La2ScTiO6 (Fm-3m) | PBEsol | E_f -3.4 eV atom⁻¹
Ge2Bi2Te5 (No. 160) | PBE (remark: doubtful: it includes the strain energy of another functional's geometry) | E_f -0.1 eV atom⁻¹ [experimental value: Ge2Bi2Te5 (P-3m1): formation enthalpy = -210 kJ/mol, or -0.2418 eV/atom (powder, 298 K, EMF of concentration cells)]